Simulation summary

When a neutral O-site vacancy (4-fold site) in lanthanum yttriate (space group P3m1) (30-site supercell) is calculated with HSE06 hybrid DFT, the calculated widest gap near the Fermi level is 3.908 eV and the calculated gap between filled and empty levels is 1.313 eV.
When an In2NAs(11-20) slab (space group P3m1) (film thickness 3.9 Å) is calculated with PET-OMat-S (machine-learned potential), the surface energy is 0.21 J/m2.
When a CuTa3(111) slab (space group Pm-3m) (film thickness 7.0 Å) is calculated with PET-OMAD-S (machine-learned potential), the surface energy is 2.43 J/m2.
We ran mBJ on TiZrPbSrO6 (space group Pmm2) and found that its hole mass (harmonic mean over directions) is 0.685 m_e.
We ran PBE+D3 on the (001) surface of KF (space group Fm-3m) (5.4 Å film) and found that its electron affinity is 0.74 eV.
When a rock-salt yttrium monobismuthide(001) slab (film thickness 6.3 Å) is calculated with GGA-PBE, the surface energy is 0.46 J/m2.
We ran WC on a c-boron nitride(110) slab (film thickness 6.4 Å) and found that its ionization energy is 6.67 eV.
We ran HSE06 hybrid DFT on a neutral Ge vacancy (site 10 of 15) in Ge15Si (space group P3m1) (48-atom cell) (remark: doubtful: the moment doesn't fit the electron count, so bands are partly filled on this k-mesh) and found that its calculated gap between filled and empty levels is 0.000 eV, its net spin moment of the cell is 1 μB and its largest spin moment on one atom is 0.134 μB.
We ran PET-MAD-S 1.6 (machine-learned potential) on Al5V2 (space group P4/mbm) and found that its energy of formation is -0.23 eV/atom.
We ran GGA-PBE on a neutral Ga-site vacancy in gallium monoarsenide (space group P3m1) (36-site supercell) (remark: doubtful) and found that its net spin moment of the cell is 0.249 μB and its largest spin moment on one atom is 0.033 μB.
We ran GGA-PBEsol on a CaC2-type gadolinium dicarbide(110) slab (film thickness 13.0 Å) (remark: not the ground state) and found that its work function is 2.77 eV.
We ran GGA-PBE on ZnCd2MgTe4 (space group Cm) and found that its lattice constant a is 15.19 Å, its lattice constant b is 4.582 Å, its lattice constant c is 7.951 Å, its density is 5.026 g/cm³, its mean distance to the nearest neighbour is 2.762 Å and its β of the conventional cell is 99.97 °.
When InYSi2O7 (space group C2) is calculated with GGA-PBEsol (remark: doubtful: it includes the strain energy of another functional's geometry), the energy of formation is -2.77 eV/atom.
We ran PET-OMat-S (machine-learned potential) on a PdPtTi2Si2(100) slab (space group Pmn21) (film thickness 7.6 Å) and found that its surface energy is 2.09 J/m2.
When a neutral Sb-on-Bi antisite in BiSbSeTe2 (space group R3m) (under +2.4% of biaxial strain in the (0001) plane, 35-atom cell) is calculated with PBE+D3(BJ), the mean outward shift of the defect site's first shell of neighbours is -0.048 Å and the largest shift of a host atom is 0.080 Å.
We ran MS2 on Ti4Si3Ge (space group Cmmm) and found that its density of states within about 0.4 eV of the Fermi level is 0.541 states/eV per atom.
We ran GGA-PBE on a (100) film of titanium monosilicide (roughly 10 Å in thickness, outermost Si sites occupied by C) and found that its density of states within about 0.2 eV of the Fermi level is 0.552 states/eV per atom.
When a neutral Ga vacancy in Na2GaAlO4 (space group Pc) (32-atom cell) is calculated with HSE06@PBE, the calculated widest gap near the Fermi level is 2.772 eV, the calculated gap between filled and empty levels is 0.989 eV, the net spin moment of the cell is 3 μB and the largest spin moment on one atom is 0.395 μB.
We ran GGA-PBE on Ti2TaBa3O9 (space group P4/mmm) and found that its lattice constant a is 4.057 Å and its lattice constant c is 12.25 Å.
When a substitutional Mg impurity at the Al site (site 2 of 2) in dialuminum tritelluride (space group R3) (6.25% Mg doping) is calculated with PBE+D3(BJ), the calculated widest gap near the Fermi level is 0.625 eV and the calculated gap between filled and empty levels is 0.000 eV. Experiment gives undoped Al2Te3 (phase not stated) a band gap of 2.5 eV.
We ran GGA-PBEsol on RuNiSi (space group P-62m) and found that its energy of formation is -0.40 eV/atom.
When the (001) surface of rock-salt NbC (space group Fm-3m) (8.9 Å film) is calculated with DFT-LDA, the work function is 3.89 eV. Measurements on NbC (Fm-3m) find a work function of 4.02 eV (298 K).
When NbTaP2 (space group Pc) is calculated with WC (remark: doubtful: it includes the strain energy of another functional's geometry), the energy of formation is -1.06 eV/atom.
When BiSbSTe2 (space group R3m) is calculated with PBE+D3(BJ), the calculated band gap is 0.39 eV.
When cubic strontium titanium trioxide (space group Pm-3m) is calculated with GGA-PBEsol, the volume is 11.8 Å³/atom. Experimentally, it has a volume of 11.91 Å³/atom (diffraction).
We ran r2SCAN meta-GGA on a GaIn2As2Sb(010) slab (space group Cm) (film thickness 4.3 Å) and found that its ionization energy is 5.23 eV.
We ran MACE-MPA-0 (machine-learned potential) on a zirconium(IV) selenide(100) slab (space group P21/c) (film thickness 19.2 Å) and found that its surface energy is 0.33 J/m2.
When a neutral Al-on-Ni antisite in PtNiCuAl3 (space group P4mm) (24-atom cell, from the pure elements) is calculated with r2SCAN meta-GGA, the defect formation energy is 2.11 eV.
We ran GGA-PBEsol on GaInPAs (space group Cm) and found that its lattice constant a is 13.51 Å, its lattice constant b is 4.064 Å, its lattice constant c is 11.55 Å and its β of the conventional cell is 115.3 °.
When an AlBAsSb(11-20) slab (space group R3m) (film thickness 5.8 Å) is calculated with DFT-LDA, the electron affinity is 4.18 eV.
We ran r2SCAN meta-GGA on a Ti2SiGe(100) slab (space group Pmn21) (film thickness 5.5 Å) and found that its calculated band gap is 0.00 eV.
When a Ga5P4As(010) slab (space group Cm) (film thickness 7.8 Å) is calculated with GGA-PBEsol, the surface energy is 0.82 J/m2.